Calculated properties

| Crystal | Space group | Case | Functional | Remark | Result | observed |
|---|---|---|---|---|---|---|
| cubic perovskite strontium metasilicate | - | Ba substitutional on Sr (Ba_Sr), 1 in 8 | optB88-vdW | doubtful: it includes the strain energy of another functional's geometry | ΔE_sub 1.49 eV | - |
| Zn4CaSi3 | P4/mmm, no. 123 | neutral native Ca interstitial (Ca_i), 32-atom cell | r2SCAN+rVV10 | - | DOS within ~0.4 eV of EF 0.197 states/eV per atom | - |
| cubic potassium cesium antimonide | - | (110) surface, 6.0 Å film | SCAN+rVV10 | - | ionisation energy 2.10 eV | CsK2Sb (Fm-3m): ionisation energy = 1.93 eV (film, photoemission spectral response) |
| Ni12Gd2As7 | P-6, no. 174 | Sc substitutional on Gd (Sc_Gd) (18-fold site), 1 in 4 | DFT-PBEsol | - | a-axis length 9.224 Å; unit-cell parameter c 3.777 Å; average distance from the impurity site to the 18 nearest atoms 3.045 Å; per-atom volume change ΔV/V0 -0.907 % | - |
| NbMo2TiS8 | Imm2, no. 44 | neutral Mo vacancy (V_Mo), 24-atom cell, from the pure elements | rVV10 | doubtful: the cell, or its vacuum, may be too small for this result | E_f 5.53 eV | - |
| ZrHf5N4O6 | Cm, no. 8 | neutral Hf vacancy (V_Hf) (site 3 of 5), 32-atom cell, from the pure elements | DFT-PBEsol | - | E_f 13.54 eV | - |
| Mo3W2Ta3 | R-3m, no. 166 | - | DFT-HSE06 | - | DOS within ~0.4 eV of EF 0.474 states/eV per atom | - |
| Hg4CdS2Se3 | Imm2, no. 44 | - | PET-OMat-S+D3(BJ) (machine-learned potential) | - | atomic volume 27.9 Å³ per atom | - |
| ScYN2 | I41/amd, no. 141 | (110) surface, 6.6 Å film | DFT-PBEsol | - | EA 2.10 eV | - |
| NiI3 | R-3, no. 148 | - | rVV10 | - | degree of spin polarisation around EF 88.47 %; maximum site-projected spin moment 0.692 μB | - |
| RhMo2Ti2 | I4/mmm, no. 139 | (110) surface, 6.6 Å film | BEEF-vdW | - | electron work function 4.57 eV | - |
| Pd3Ti2 | C2/m, no. 12 | - | DFT-r2SCAN | - | a-axis length 4.689 Å; unit-cell parameter b 14.29 Å; unit-cell parameter c 4.600 Å | - |
| Sn2RuLa5 | - | (010)-oriented film, about 12 Å thick (on the ordered crystal's own axes) | DFT-HSE06 | - | electron work function 2.82 eV | - |
| W2S3Te | C2/m, no. 12 | ultrathin sheet, 1 layer | DFT (LDA) | doubtful: it includes the strain energy of another functional's geometry | ΔEf -0.75 eV atom⁻¹ | - |
| La2IrPt3Ga4 | P-4m2 | neutral H interstitial, 30-atom cell | DFT-r2SCAN | - | maximum displacement of a host atom from its unrelaxed position 0.065 Å | - |
| LaBrI2 | Cmcm, no. 63 | ultrathin sheet, 1 layer | HSE12s | - | calculated minimum direct band gap 3.539 eV | - |